Calculated properties

rev-vdW-DF2 predicts that CuNCO (Cmcm) (remark: without LO-TO splitting) has a highest optical phonon frequency at Γ of 2132 cm⁻¹.

MACE-MPA-0 (machine-learned potential) gives Sc2CuAl3 (P-6m2, no. 187) (remark: without LO-TO splitting) a highest optical phonon frequency at Γ of 386 cm⁻¹.

r²SCAN predicts that B33 ZrPd (remark: without LO-TO splitting) has a highest optical phonon frequency at Γ of 185 cm⁻¹.

PET-MAD-S 1.6 (machine-learned potential) gives B1 ZnS (remark: without LO-TO splitting) a highest optical phonon frequency at Γ of 101 cm⁻¹. Experimentally, ZnS (F-43m) has a highest zone-centre phonon of 277 cm⁻¹ (Raman scattering at room temperature).

r²SCAN gives Nb2V3Fe (R-3m) (-3% biaxial strain in the (0001) plane) (remark: without LO-TO splitting) a highest optical phonon frequency at Γ of 421 cm⁻¹.

GGA-PBEsol predicts that SrZn2Ga3 (P6/mmm, no. 191) (remark: without LO-TO splitting) has a highest optical phonon frequency at Γ of 217 cm⁻¹.

GFN1-xTB (tight binding) gives Sn3GeSi6 (R3m) (remark: without LO-TO splitting) a highest optical phonon frequency at Γ of 451 cm⁻¹.

HSE gives AgCoP (P4/nmm, no. 129) (remark: without LO-TO splitting) a highest optical phonon frequency at Γ of 359 cm⁻¹.

PET-OMAD-S (machine-learned potential) gives TiTa2C2 (Immm, no. 71) (remark: without LO-TO splitting) a highest optical phonon frequency at Γ of 684 cm⁻¹.

GGA-PBEsol predicts that Al3BAs4 (Pmm2, no. 25) (remark: without LO-TO splitting) has a highest optical phonon frequency at Γ of 582 cm⁻¹.

HSE predicts that NaRuF6 (R-3, no. 148) (under biaxial strain of -0.5% in the (0001) plane) (remark: doubtful: it relaxed to a cell whose proportions differ from the given one's by over 8%; without LO-TO splitting) has a highest optical phonon frequency at Γ of 687 cm⁻¹.

GGA-PBEsol predicts that Ga9NAs8 (P31m) (+0.8% biaxial strain in the (10-10) plane) (remark: doubtful: differences from other cells or methods may come from unequal k-meshes, smearings or other settings; without LO-TO splitting) has a highest optical phonon frequency at Γ of 457 cm⁻¹.